Computed values

Ga4PAs3 (Pm), neutral As on the P site (As_P) (site 2 of 2), 32 atoms per supercell / LDA / calculated largest energy gap near the Fermi level: 0.622 eV / calculated highest occupied to lowest unoccupied eigenvalue gap: 0.622 eV; vs measured: Ga4PAs3 (alloy, F-43m): band gap 1.72 eV (film, photoluminescence)
Ga4TeSe3 (P6_3mc) / rev-vdW-DF2 / calculated largest energy gap near the Fermi level: 0.364 eV / calculated highest occupied to lowest unoccupied eigenvalue gap: 0.364 eV
zinc gallium oxide (ZnGa2O4) (I4_1/amd), Mo substitutional on Zn (Mo_Zn), 1-in-4 replacement / mTASK / calculated largest energy gap near the Fermi level: 2.738 eV / calculated highest occupied to lowest unoccupied eigenvalue gap: 0.000 eV
Hg3Zn5S4Se4 (Pm), neutral Se vacancy (site 2 of 4), 32-atom cell / mBJ / calculated largest energy gap near the Fermi level: 1.927 eV / calculated highest occupied to lowest unoccupied eigenvalue gap: 1.927 eV
GeF2 (P2_12_12_1) / HSE06 / calculated largest energy gap near the Fermi level: 5.188 eV / calculated highest occupied to lowest unoccupied eigenvalue gap: 5.188 eV
silver gold sulfide (AgAuS2) (P2_1/c), neutral Au vacancy (V_Au), 32 atoms per supercell / HSE06 / calculated largest energy gap near the Fermi level: 0.288 eV / calculated highest occupied to lowest unoccupied eigenvalue gap: 0.000 eV
gallium niobium oxide (GaNbO4) (I-4), Mo substitutional on Nb (Mo_Nb), 1-in-4 replacement / PBEsol / calculated largest energy gap near the Fermi level: 3.419 eV / calculated highest occupied to lowest unoccupied eigenvalue gap: 0.928 eV
tantalum oxide (Ta2O5) (Pmmn), In substitutional on Ta (In_Ta), doped with 25% indium / HSE06 (remark: doubtful: the moment doesn't fit the electron count, so bands are partly filled on this k-mesh) / calculated largest energy gap near the Fermi level: 1.599 eV / calculated highest occupied to lowest unoccupied eigenvalue gap: 0.000 eV / net magnetic moment of the simulation cell (spin only): 1.875 μB / maximum spin magnetic moment on a single atom: 0.751 μB; vs measured: undoped Ta2O5 (phase not stated): band gap 3.9 eV
zinc gallium aluminum sulfide (ZnGaAlS4) (I-4), Cd substitutional on Zn (Cd_Zn), 1-in-5 replacement / r²SCAN+D4 / calculated largest energy gap near the Fermi level: 3.470 eV / calculated highest occupied to lowest unoccupied eigenvalue gap: 3.470 eV
palladium tin selenide (PdSnSe4), Cu substitutional on Pd (Cu_Pd) in a sheet, 1-in-6 replacement / HSE06 / calculated largest energy gap near the Fermi level: 0.569 eV / calculated highest occupied to lowest unoccupied eigenvalue gap: 0.569 eV / net magnetic moment of the simulation cell (spin only): 1 μB / maximum spin magnetic moment on a single atom: 0.167 μB
ScOF (Fddd), Mg substitutional on Sc (Mg_Sc), 1-in-8 replacement / RS-DDH / calculated largest energy gap near the Fermi level: 6.002 eV / calculated highest occupied to lowest unoccupied eigenvalue gap: 0.000 eV / net magnetic moment of the simulation cell (spin only): 1 μB / maximum spin magnetic moment on a single atom: 0.185 μB
stibnite Sb2S3 (Pnma) / evGW@r²SCAN / calculated largest energy gap near the Fermi level: 1.728 eV / calculated highest occupied to lowest unoccupied eigenvalue gap: 1.728 eV; vs measured: band gap 1.72 eV (orthorhombic, 298 K, direct)
zirconium tin sulfide (ZrSnS4) (P2_1), vanadium substitutional on Zr, 1-in-4 replacement / GW (G0W0 from r²SCAN) / calculated largest energy gap near the Fermi level: 0.831 eV / calculated highest occupied to lowest unoccupied eigenvalue gap: 0.831 eV
ilmenite-type ZnTiO3, Si substitutional on O (Si_O), 1-in-24 replacement / HSE06 (remark: doubtful: the cells may differ in a second way, such as a distortion that only some of them made, so their differences needn't come from the stated change) / calculated largest energy gap near the Fermi level: 2.298 eV / calculated highest occupied to lowest unoccupied eigenvalue gap: 1.832 eV; vs measured: undoped ZnTiO3 (R-3): band gap 3.06 eV
Na5CuO2Te (P4/mmm), Sb substitutional on Te (Sb_Te), 1-in-4 replacement / N12 / calculated largest energy gap near the Fermi level: 1.055 eV / calculated highest occupied to lowest unoccupied eigenvalue gap: 0.000 eV
magnesium zinc oxide (Mg2Zn5O7) (Imm2), Hg substitutional on Zn (Hg_Zn) (site 1 of 3), 1-in-10 replacement / RS-DDH / calculated largest energy gap near the Fermi level: 3.137 eV / calculated highest occupied to lowest unoccupied eigenvalue gap: 3.137 eV
ZnMnSiO5 (P-1), neutral Mn on the Zn site (Mn_Zn), 32 atoms per supercell / WC (remark: not the ground state) / calculated largest energy gap near the Fermi level: 0.598 eV / calculated highest occupied to lowest unoccupied eigenvalue gap: 0.598 eV
lithium lanthanum iron oxide (LiLa2FeO6) (R-3), Mg substitutional on Fe (Mg_Fe), 1-in-4 replacement / HSE06 (remark: not the ground state) / calculated largest energy gap near the Fermi level: 0.874 eV / calculated highest occupied to lowest unoccupied eigenvalue gap: 0.785 eV / net magnetic moment of the simulation cell (spin only): 6 μB / maximum spin magnetic moment on a single atom: 2.747 μB
GeSb4Se7 (P-3m1) / HSE06 / calculated largest energy gap near the Fermi level: 0.387 eV / calculated highest occupied to lowest unoccupied eigenvalue gap: 0.387 eV
wurtzite-stannite Ag2HgSnSe4 / HSE06 / calculated largest energy gap near the Fermi level: 0.495 eV / calculated highest occupied to lowest unoccupied eigenvalue gap: 0.495 eV
hafnium vanadium oxide (HfVO4) (C2/m) / HSE06 / calculated largest energy gap near the Fermi level: 3.082 eV / calculated highest occupied to lowest unoccupied eigenvalue gap: 3.082 eV / maximum spin magnetic moment on a single atom: 0.793 μB
MnPdO4 (P21/c) / HSE06 / calculated largest energy gap near the Fermi level: 1.468 eV / calculated highest occupied to lowest unoccupied eigenvalue gap: 1.468 eV / maximum spin magnetic moment on a single atom: 2.882 μB
stannite-type Cu2HgSnTe4 / B3PW91 (remark: doubtful) / calculated largest energy gap near the Fermi level: 0.586 eV / calculated highest occupied to lowest unoccupied eigenvalue gap: 0.586 eV
zinc molybdenum oxide (ZnMoO4) (P2_1/c), Nb substitutional on Mo (Nb_Mo), 1-in-4 replacement / PBEsol+U / calculated largest energy gap near the Fermi level: 4.415 eV / calculated highest occupied to lowest unoccupied eigenvalue gap: 0.000 eV; vs measured: undoped ZnMoO4 (P2/c): band gap 3.17 eV (powder, diffuse reflectance)
Cd3ZnSe2Te2 (Amm2) / LDA / calculated largest energy gap near the Fermi level: 0.237 eV / calculated highest occupied to lowest unoccupied eigenvalue gap: 0.237 eV
Ga7NAs6 (I-4m2) / M08-SO / calculated largest energy gap near the Fermi level: 2.512 eV / calculated highest occupied to lowest unoccupied eigenvalue gap: 2.512 eV
magnesium mercury iodide (MgHgI2) (P6_3/mmc) / DD-r²SCANH / calculated largest energy gap near the Fermi level: 4.778 eV / calculated highest occupied to lowest unoccupied eigenvalue gap: 4.778 eV
BaFeO6I (P312), neutral native I interstitial (I_i), 27 atoms per supercell / HSE06 (remark: not the ground state) / calculated largest energy gap near the Fermi level: 1.616 eV / calculated highest occupied to lowest unoccupied eigenvalue gap: 0.721 eV / net magnetic moment of the simulation cell (spin only): 14 μB / maximum spin magnetic moment on a single atom: 4.095 μB
Sc3In3Ga2N8 (C2/m), C substituting for N (site 5 of 5), 1 in 24 / DD-r²SCANH (remark: doubtful) / calculated largest energy gap near the Fermi level: 1.235 eV
scheelite-type ZrSiO4 / B1WC / calculated largest energy gap near the Fermi level: 5.830 eV / calculated highest occupied to lowest unoccupied eigenvalue gap: 5.830 eV; vs measured: ZrSiO4 (amorphous): band gap 6.0 eV
SnGeSi6 (Pmm2) / HSE06 / calculated largest energy gap near the Fermi level: 0.806 eV / calculated highest occupied to lowest unoccupied eigenvalue gap: 0.806 eV
Cd7ZnS5Se3 (P3m1), neutral native Cd interstitial (Cd_i), 48 atoms per supercell / AM05 / calculated largest energy gap near the Fermi level: 0.479 eV / calculated highest occupied to lowest unoccupied eigenvalue gap: 0.138 eV